Simulation summary

| crystal | symmetry | case | functional | result | experimental value |
|---|---|---|---|---|---|
| ZrTi3Si3Ge | Pm | -2.25% isotropic strain within the (001) plane | GGA-PBE | lattice constant a 5.014 Å; lattice constant b 3.632 Å; lattice constant c 6.860 Å; density 5.207 g/cm³; mean distance to the nearest neighbour 2.508 Å; shortest distance from Ge to its first shell of neighbours 2.482 Å | - |
| hexagonal-diamond Ge | P63/mmc | -2.4% biaxial strain in the (0001) plane | GGA-PBEsol | lattice constant a 3.910 Å; lattice constant c 6.663 Å; density 5.469 g/cm³; mean distance to the nearest neighbour 2.419 Å; shortest distance from Ge to its first shell of neighbours 2.419 Å; longest distance from Ge to its first shell of neighbours 2.462 Å | Ge (P63/mmc): a = 3.986, c = 6.577 Å (nanostructure, synchrotron X-ray diffraction); unstrained Ge (phase not stated): density = 5.33 g/cm³ (77 K) |
| ZnIn2Se4 | I-4 | - | GGA-PBE | lattice constant a 5.809 Å; lattice constant c 11.77 Å; density 5.107 g/cm³; mean distance to the nearest neighbour 2.541 Å; shortest distance from In to its first shell of neighbours 2.638 Å; longest distance from In to its first shell of neighbours 2.639 Å | a = 5.711, c = 11.42 Å (defect chalcopyrite, 298 K), density = 5.44 g/cm³ (defect chalcopyrite) |
| In2Ga3P2As3 | Imm2 | -4.5% uniaxial strain along [001] | GGA-PBEsol | lattice constant a 4.108 Å; lattice constant b 4.130 Å; lattice constant c 27.55 Å; density 5.155 g/cm³; mean distance to the nearest neighbour 2.441 Å; shortest distance from Ga to its first shell of neighbours 2.392 Å | - |